Calculated properties

VRuFePt in Pmmm, Au incorporated on the Pt sublattice (Au_Pt), site fraction 1/8 by DFT (r2SCAN) (remark: doubtful) → electronic DOS in a window of about ±0.4 eV centered on the Fermi energy 0.699 states/eV per atom, spin polarization around the Fermi energy -47.31 %, net magnetic moment of the simulation cell (spin only) 19.38 μ_B, largest single-site spin moment (m_max) 3.139 μ_B
ordered Mg0.625Zn0.375O in Pm, neutral O vacancy (V_O) (site 6 of 8), 32 atoms per supercell by DD-RSH-CAM → calculated widest DOS gap near the Fermi level E_F 4.124 eV, calculated energy gap between occupied and unoccupied states 4.124 eV
ZrGa2Al in I-4m2, (100) surface, d_slab = 5.8 Å by HISS (remark: doubtful: it includes the strain energy of another functional's geometry) → γ_surf 1.81 J m-2
Fe3Pt4Ni2 in C2/m by DFT-PBEsol → magnetic moment per atom 1.23 Bohr magnetons per atom
Nb, (001)-cut slab, thickness ≈ 14 Å, Ta substituted for the outermost Nb by HSE12 → calculated band gap E_g 0.00 eV
CoPt2 in I4/mmm by hybrid DFT (HSE06) → calculated band gap E_g 0.00 eV
Sb2Se2Te in R3m, P incorporated on the Se sublattice (P_Se) (6-fold site), site fraction 1/14 by HSE06+D3(BJ) → calculated widest DOS gap near the Fermi level E_F 0.511 eV, calculated energy gap between occupied and unoccupied states 0.000 eV
Ca2MgTl4Al2 in C2/m by DFT (r2SCAN) (remark: doubtful: the cell and its end members may not have kept one structure) → ΔH_mix relative to Ca3Tl4Al2 (C2/m) and Mg3Tl4Al2 (C2/m) -17.71 meV atom⁻¹
MoO3 in P1, neutral Mo vacancy (V_Mo) (site 2 of 4), 32 atoms per supercell by SCAN+rVV10 → calculated widest DOS gap near the Fermi level E_F 1.526 eV, calculated energy gap between occupied and unoccupied states 0.413 eV; vs measured: undoped MoO3 (Pnma): band gap = 2.8 eV (powder, diffuse reflectance)
Mg4PdBi in C2/c, (001) surface, d_slab = 10.5 Å by TM → electronic DOS in a window of about ±0.2 eV centered on the Fermi energy 0.339 states/eV per atom
PdTl2Br4Cl2 in I4/mmm by DFT-PBEsol (remark: doubtful: the cell and its end members may not have kept one structure) → ΔH_mix relative to PdTl2Cl6 (Fm-3m) and PdTl2Br6 (Fm-3m) 1.099 meV atom⁻¹
Zr4C2SiSn in P-6m2, neutral C vacancy (V_C), 32-atom supercell, referenced to the pure elements by DFT-PBEsol → energy of formation 3.08 eV
MnCoNi6 in C2/m by hybrid DFT (HSE06) → electronic DOS in a window of about ±0.4 eV centered on the Fermi energy 0.278 states/eV per atom, spin polarization around the Fermi energy -22.14 %, largest single-site spin moment (m_max) 3.905 μ_B
MgIn2Ga2 in P4/mbm, (100) surface, 3.6 Å film by BEEF-vdW (remark: doubtful: it includes the strain energy of another functional's geometry) → γ_surf 0.60 J m-2
La2Zn2SiGe in C2/m by DFT-PBEsol → V/N 22.0 Å³ per atom
Mg2CoIrSn2 in P-4m2 by DFT-PBEsol → ρ 8.019 g/cm^3, mean nearest-neighbour distance 2.684 Å, mean Co–neighbor distance (12 nearest neighbors) 2.786 Å, mean Ir–neighbor distance (12 nearest neighbors) 2.786 Å